[AM05] Ti2WN3 (space group Immm): E_f = -1.49 eV per atom
[DFT (LDA)] MnSe (space group Pmc21): largest Se–ligand distance in the first coordination shell = 2.417 Å
[DFT (PBE)] GaSbTe3 (space group Immm), at 4 GPa (remark: doubtful): density of states within about 0.2 eV of the Fermi energy = 0.344 states/eV per atom
[DFT (PBEsol)] LiGaS2 (space group P21), +3.6% uniaxial strain along [100], other dimensions held (remark: doubtful): strain-induced change in total energy = 5.135 meV per atom
[GW (G0W0 from PBE)] cubic ordered Ba0.5Sr0.5TiO3 (space group Fm-3m): computed minimum direct band gap = 3.350 eV; vs measured: Ba0.5Sr0.5TiO3 (alloy, Pm-3m): smallest direct gap = 3.96 eV (film, optical transmittance)
[BKS (force field)] α-quartz silicon dioxide (space group P3221): total-energy difference E − E_I4/mmm = -111.5 meV per atom
[LAK] monoclinic RuCoNi2Si8 (space group P2/m): E_f = -0.21 eV per atom
[DFT (LDA)] Zr2N2O (space group I4/mmm) (remark: doubtful): conduction-band effective mass = 0.33 m_e
[DFT (r2SCAN)] cubic boron arsenide (space group F-43m) (remark: without LO-TO splitting): ω_max(Γ) = 697 1/cm; vs measured: highest zone-centre phonon = 698 cm⁻¹ (zinc blende, single crystal, 294 K, Raman spectroscopy)
[DFT (PBE)] tetragonal LiAgClBr (space group P4/mmm), -2.4% biaxial strain in the (100) plane: strain-induced change in total energy = 4.493 meV per atom, mean biaxial stress (tension positive) = -1.266 GPa
[DFT (r2SCAN)] indium monoselenide (InSe), two-dimensional structure: electron affinity χ = 4.38 eV
[DFT (PBE)] BiSbTe3, two-dimensional structure, +1.5% biaxial strain in its plane: electron affinity χ = 4.64 eV